DFT results

Q: What does HSE06 give for γ''-NbNi3 (+1% axial strain in the [001] direction)?
A: The volume is 12.0 Å³ per atom.
When unstrained NbNi3 (I4/mmm) is measured, the volume is 12.14 Å³/atom (diffraction).

Task: estimate the HSE12s result for Al3VZr2 (space group R-3m) (-2.4% axial strain in the [0001] direction) (remark: doubtful).
Answer: volume 17.7 Å³ per atom

Q: What does LDA give for ordered In0.6Ga0.4P0.8As0.2 (space group Imm2) (-1.5% biaxial strain in (001), no Poisson relaxation)?
A: The calculated band gap is 0.45 eV.

Q: What does HSE06 give for CdCo2P2 (space group I4/mmm) ((100) biaxial strain, ε = +0.75%)?
A: The density of states within about 0.2 eV of the Fermi level is 0.288 states/eV per atom, the energy relative to the unstrained cell is 1.257 meV/atom and the mean in-plane stress, positive in tension is 2.071 GPa.